| crystal | symmetry | system | theory | remark | result | experimental value |
|---|---|---|---|---|---|---|
| tetragonal Ni2Rh5Mn | I4/mmm | - | r²SCAN | - | density of states within about 0.2 eV of the Fermi level 1.389 states/eV per atom; spin polarisation near the Fermi level 15.12 %; largest spin moment on one atom 3.727 μB | - |
| tetragonal Co2LiSbSe4 | I-42m | - | MVS | - | density of states within about 0.2 eV of the Fermi level 0.900 states/eV per atom | - |
| tetragonal AgAu8 | I4/mmm | - | GGA-PBEsol | - | density of states within about 0.2 eV of the Fermi level 0.253 states/eV per atom | - |
| tetragonal RuCo4Si5 | P4/m | - | r²SCAN | - | density of states within about 0.2 eV of the Fermi level 0.611 states/eV per atom | - |
| monoclinic Au5Ru | C2/m | - | r²SCAN | - | density of states within about 0.2 eV of the Fermi level 0.505 states/eV per atom | - |
| Fe5Ge | P-3m1 | no spin | GGA-PBEsol | - | density of states within about 0.2 eV of the Fermi level 2.061 states/eV per atom; energy relative to the ferromagnetic start 303.1 meV per Fe atom | - |
| tetragonal Ti4C5 | I4/m | - | GGA-PBEsol | - | density of states within about 0.2 eV of the Fermi level 0.373 states/eV per atom | - |
| D0a Ni3Nb | - | -1% uniaxial strain along [100] | HSE | - | density of states within about 0.2 eV of the Fermi level 0.397 states/eV per atom; energy relative to the unstrained cell 1.238 meV/atom; uniaxial stress, positive in tension -3.075 GPa | - |
| W2NbS5Te | P3m1 | - | rVV10 | - | density of states within about 0.2 eV of the Fermi level 0.337 states/eV per atom; shear modulus (Hill average) 32.29 GPa; Young's modulus (Hill average) 81.17 GPa; elastic constant C11 187.7 GPa; elastic constant C12 49.27 GPa; elastic constant C13 15.23 GPa | - |
| SnSeTe | C2/m | on the lattice of PtSeTe | rVV10 | - | density of states within about 0.2 eV of the Fermi level 0.379 states/eV per atom; shear modulus (Hill average) 17.93 GPa; Young's modulus (Hill average) 50.84 GPa; Poisson's ratio (Hill average) 0.418 | - |
| tetragonal Pd5Co3 | P4/mmm | - | r²SCAN | - | density of states within about 0.2 eV of the Fermi level 0.784 states/eV per atom; spin polarisation near the Fermi level -64.14 %; largest spin moment on one atom 2.231 μB | - |
| Zr3GaN | Cmcm | - | GGA-PBEsol | - | density of states within about 0.2 eV of the Fermi level 0.607 states/eV per atom | - |
| tetragonal Al2Zr2Sc4SiC | I4/mmm | -1.2% uniaxial strain along [100] | GGA-PBEsol | - | density of states within about 0.2 eV of the Fermi level 0.469 states/eV per atom; energy relative to the unstrained cell 1.122 meV/atom; uniaxial stress, positive in tension -1.425 GPa | - |
| orthorhombic NiCoFe2Mn | Fmm2 | +2% uniaxial strain along [010], other dimensions held | GGA-PBEsol | - | density of states within about 0.2 eV of the Fermi level 1.249 states/eV per atom; spin polarisation near the Fermi level -1.07 %; largest spin moment on one atom 2.331 μB; energy relative to the unstrained cell 4.680 meV/atom; uniaxial stress, positive in tension 6.679 GPa | - |
| tetragonal Al3Ag4MgCa2 | P-4m2 | - | HSE | - | density of states within about 0.2 eV of the Fermi level 0.404 states/eV per atom | - |
| Y2PN2 | I4/mmm | - | BEEF-vdW | - | density of states within about 0.2 eV of the Fermi level 0.472 states/eV per atom | - |
| orthorhombic Al4Cu3Co | Cmmm | - | vdW-DF2 | - | density of states within about 0.2 eV of the Fermi level 0.276 states/eV per atom | - |
| W4NbMo5 | P4/mmm | on the lattice of Ta4NbMo5 | r²SCAN | doubtful | density of states within about 0.2 eV of the Fermi level 0.561 states/eV per atom | - |
| cubic Mn3Si | Pm-3n | no spin | DFT-LDA | - | density of states within about 0.2 eV of the Fermi level 1.734 states/eV per atom | - |
| tetragonal Ni4Mo | I4/m | +0.75% uniaxial strain along [110] | r²SCAN | - | density of states within about 0.2 eV of the Fermi level 0.972 states/eV per atom; energy relative to the unstrained cell 0.366 meV/atom; uniaxial stress, positive in tension 1.600 GPa | - |
| monoclinic NiFe3 | P2/m | -1% uniaxial strain along [100] | LDA (VWN) | - | density of states within about 0.2 eV of the Fermi level 1.220 states/eV per atom; mean Fermi velocity 2.472 10⁵ m/s; spin polarisation near the Fermi level -23.49 %; largest spin moment on one atom 2.347 μB | - |
| hexagonal Al3NiRu2U3 | P-62m | - | vdW-DF-cx+SOC | - | density of states within about 0.2 eV of the Fermi level 1.801 states/eV per atom; largest spin moment on one atom 1.149 μB; largest orbital moment on one atom, in size 1.487 μB | - |
| V3Ta2Al | P4/mmm | on the lattice of V3W2Al | r²SCAN | - | density of states within about 0.2 eV of the Fermi level 0.907 states/eV per atom; shear modulus (Hill average) 66.43 GPa; Young's modulus (Hill average) 180.9 GPa; elastic constant C11 304.0 GPa; elastic constant C12 204.8 GPa; elastic constant C13 155.9 GPa | - |
| RuPd4PtSi3 | Amm2 | - | optB86b-vdW | - | density of states within about 0.2 eV of the Fermi level 0.400 states/eV per atom | - |
| Pd2InTe | P-6m2 | - | rVV10 | - | density of states within about 0.2 eV of the Fermi level 0.564 states/eV per atom; mean Fermi velocity 4.753 10⁵ m/s | - |
| BaCuZn3 | Pm-3m | - | GGA-PBEsol | - | density of states within about 0.2 eV of the Fermi level 0.617 states/eV per atom; shear modulus (Hill average) 28.19 GPa; Young's modulus (Hill average) 71.92 GPa; elastic constant C11 134.9 GPa; elastic constant C12 12.62 GPa; elastic constant C44 15.79 GPa | - |
| CuAu-type PtNi | - | -1.2% biaxial strain in the (100) plane | r²SCAN | - | density of states within about 0.2 eV of the Fermi level 0.975 states/eV per atom; mean Fermi velocity 4.192 10⁵ m/s; spin polarisation near the Fermi level -61.66 %; largest spin moment on one atom 0.934 μB; energy relative to the unstrained cell 4.390 meV/atom; mean in-plane stress, positive in tension -4.538 GPa | unstrained Ni0.5Pt0.5 (alloy, Fm-3m): ordered moment = 0.28 μB (for Ni, magnetic diffuse neutron scattering) |
| hexagonal ordered TiP0.5Sb0.5 | P63/mmc | - | DFT-LDA | - | density of states within about 0.2 eV of the Fermi level 0.331 states/eV per atom | - |
| hexagonal SnAgZr | P-62m | - | LDA+SOC | doubtful | density of states within about 0.2 eV of the Fermi level 0.614 states/eV per atom | - |
| rhombohedral NiLaO3 | - | +2.4% uniaxial strain along [1-100], other dimensions held | r2SCAN+SOC | - | density of states within about 0.2 eV of the Fermi level 0.313 states/eV per atom; energy relative to the unstrained cell 5.266 meV/atom; uniaxial stress, positive in tension 6.345 GPa | - |
| hexagonal AlPtCr | P63/mmc | - | vdW-DF-cx | not the ground state | density of states within about 0.2 eV of the Fermi level 0.642 states/eV per atom; spin polarisation near the Fermi level 20.69 %; largest spin moment on one atom 3.114 μB | - |
| tetragonal Ag5Sc2 | I4/mmm | - | AM05 | - | density of states within about 0.2 eV of the Fermi level 1.009 states/eV per atom | - |